Computed values

We ran PET-OMat-S+D3(BJ) (machine-learned potential) on SnTiS₃Se (P3m1) (-1.5% equibiaxial strain in (0001)) and found that its atomic volume is 20.8 Å3/atom.
We ran PBEsol on WN (P6₃mc) and found that its atomic volume is 11.6 Å3/atom. When WN (P-6m2) is measured, the volume is 10.23 Å³/atom (diffraction).